Computed values

crystal  symmetry  method  refractive index at long wavelengths  electronic permittivity  refractive index at 589 nm  birefringence at long wavelengths  birefringence at 589 nm  onset of direct absorption at 1 per μm [eV]  expt.
B8 BeSe  -  r2SCAN shifted to the HSE06 gap  3.15  9.94  3.41  0.126  0.169  3.68  BeSe (F-43m): electronic permittivity = 6.1
ordered Rb2ZnSn0.5Ge0.5  Amm2  r2SCAN shifted to the HSE06 gap  3.00  9.03  4.23  0.593  1.477  1.09  -